Simulation summary

With hybrid DFT (HSE06), we obtain for tetragonal PbTiO3 in P4mm a calculated electronic band gap of 2.91 eV.

Calculations on zinc-blende ZnS in F-43m with HSE06@PBE yield a calculated electronic band gap of 3.40 eV. As measured, it has a band gap of 3.68 eV (zincblende, 300 K).

With DFT (r2SCAN), we obtain for orthorhombic Sn₂PbSi₅ (tin lead silicide) in Cmm2 a volume of 25.6 Å³ per atom.

Calculations on tetragonal TaMoCo₆ intermetallic in P4/mmm (at 5 GPa) with PET-OMat-S (machine-learned potential) yield a volume of 11.5 Å³ per atom.

Calculations on cubic TiBaO₃ with DFT (PBE) yield a m_e* of 0.59 m0. Measurements on TiBaO3 (P4mm) find an electron mass of 6.5 m_e (n-type).

Calculations on cubic NaMnF₃ (sodium manganese fluoride) in Pm-3m with LDA+U yield a maximum spin magnetic moment on a single atom of 4.597 μB.

With DFT (PBEsol), we obtain for θ-CuGa₂ a Debye temperature from elastic wave velocities of 279.6 K.

Calculations on WMoTe4 in P-6m2 (-1.5% biaxial strain in the (0001) plane) with PBE0@PBE yield a calculated lowest direct bandgap of 2.251 eV.

Calculations on tetragonal Hf₂Au intermetallic in I4/mmm (+4.5% equibiaxial strain in (001)) with DFT (PBE) yield a volume of 21.1 Å³ per atom. Measurements on unstrained Hf2Au (I4/mmm) find a volume of 20.19 Å³/atom (diffraction).

Calculations on hexagonal ThZn₂ intermetallic in P6/mmm (+2.4% shear deformation between [1-100] and [11-20]) with DFT (r2SCAN) yield a mean nearest-neighbour (NN) spacing of 2.768 angstrom, a minimum first-shell coordination distance d_min of Th of 3.162 angstrom and a longest Th–neighbour distance in the first coordination sphere of 3.650 angstrom.

With DFT (LDA), we obtain for tetragonal SnGeO₂ in P4/nmm a calculated electronic band gap of 0.74 eV.

With DFT (PBE), we obtain for CoPb2TeO6 in Fm-3m (+3% biaxial strain in the (001) plane) (remark: not the ground state) a volume of 13.5 Å³ per atom. Experiment gives unstrained CoPb2TeO6 (Fm-3m) a volume of 12.82 Å³/atom (diffraction).

With HSE06@PBE, we obtain for a nanosheet of GeSSe (remark: doubtful) an ionization energy of 6.10 eV.

Calculations on rhombohedral CoNi₃Si₈ (cobalt nickel silicide) in R-3m (+0.5% equibiaxial strain in (0001)) with DFT (PBE) yield a density of states N(E) averaged over approximately E_F ± 0.4 eV of 0.235 states/eV per atom, a strain-induced change in total energy of 0.542 meV per atom and an average of the two in-plane principal stresses (tension taken as positive) of 1.452 GPa.

Calculations on novgorodovaite (CaCH₂O₃Cl) with DFT (PBEsol) yield a formation energy from the elements of -1.75 eV per atom.

Calculations on rhombohedral NaYbS₂ (sodium ytterbium sulfide) in R-3m with DFT (PBE) yield a static ε_r of 13.6.

With DFT (PBEsol), we obtain for BaSrZr2O6 in Pmm2 a ρ of 5.814 g/cm³, a mean nearest-neighbour (NN) spacing of 2.206 angstrom, a lattice parameter a of 4.152 angstrom, a lattice parameter b of 8.298 angstrom, a c of 4.172 angstrom and an average Sr-site bond length (4 nearest neighbors) of 2.709 angstrom.

With DFT (PBEsol), we obtain for triclinic SnGeSi₂O₈ in P1 (-2.4% equibiaxial strain in (001)) a volume of 14.8 Å³ per atom.

With DFT (LDA), we obtain for tetragonal HfPbO₂S in P4/mmm (at 3 GPa) a lattice parameter a of 4.026 angstrom, a c of 4.995 angstrom, a ρ of 9.224 g/cm³, a mean nearest-neighbour (NN) spacing of 2.277 angstrom, a minimum first-shell coordination distance d_min of Pb of 2.847 angstrom and a longest Pb–neighbour distance in the first coordination sphere of 3.208 angstrom.

With DFT (PBEsol), we obtain for orthorhombic KYHf₂Te₆ (potassium yttrium hafnium telluride) in Amm2 a volume of 35.0 Å³ per atom.

Calculations on Sr2HfZrO6 in P4/mbm with DFT (PBE) (remark: doubtful: it includes the strain energy of another functional's geometry) yield a formation energy from the elements of -3.44 eV per atom.

Calculations on orthorhombic HfGeO₄ in Cmmm with DFT (PBE) yield a lowest optical-branch frequency at the BZ center (negative for an imaginary mode) of 117.0 cm-1.

With MACE-MPA-0 (machine-learned potential), we obtain for hexagonal NiFe₉ intermetallic in P-6m2 a volume of 10.8 Å³ per atom.

With DFT (PBEsol), we obtain for trigonal Pb₂Si₆C₇Ge in P3m1 (in the Sn₂Si₆C₇Ge lattice) a calculated electronic band gap of 0.00 eV.